Formula & Space group & Method & Formation energy [eV atom⁻¹] & observed \\
\hline
cotunnite (lead dichloride) & Pnma, No. 62 & rev-vdW-DF2 & -1.3 & formation enthalpy -85.9 kcal/mol (single crystal, 298 K, emf) \\
praseodymium hexaboride & Pm$\bar{3}$m, No. 221 & PBE & -0.5 & - \\
CeIr$_2$ intermetallic & Fd$\bar{3}$m, No. 227 & optB86b-vdW & -0.8 & - \\
tetragonal rutile stannic oxide & - & revPBE+D3 & -1.6 & formation enthalpy -1.995 eV/atom (298 K) \\
orthorhombic barium bromide & - & BEEF-vdW & -2.3 & formation enthalpy -758 kJ/mol, or -2.62 eV/atom (298 K) \\
rhombohedral vanadium trioxide & - & HSE06 & -2.8 & formation enthalpy -1218.8 kJ/mol, or -2.5264 eV/atom (hexagonal, 298 K) \\
melonite (nickel ditelluride) & - & B3LYP & -0.2 & formation enthalpy -21 kcal/mol (298 K) \\
RbSc(SeO3)2 & P63mc & r2SCAN+rVV10 & -1.9 & - \\
tantalum nickel sulfide & Cmcm, No. 63 & r2SCAN & -1.1 & - \\
orthorhombic gadolinium manganite & - & r2SCAN & -3.0 & - \\
CZGSe & I$\bar{4}$, No. 82 & HSEsol & -0.5 & - \\
CsCl-type ScAu & - & r2SCAN+rVV10 & -0.8 & formation enthalpy -152 kJ/mol \\
lithium thiogermanate & Pnma, No. 62 & vdW-DF-cx & -1.1 & - \\
kesterite CZGS & I$\bar{4}$, No. 82 & OFR2 & -0.5 & - \\
LaOs4Sb12 & Im-3 & PBEsol & -0.2 & - \\
Na2CdGe2S6 & Cc & r2SCAN+D3 & -0.8 & - \\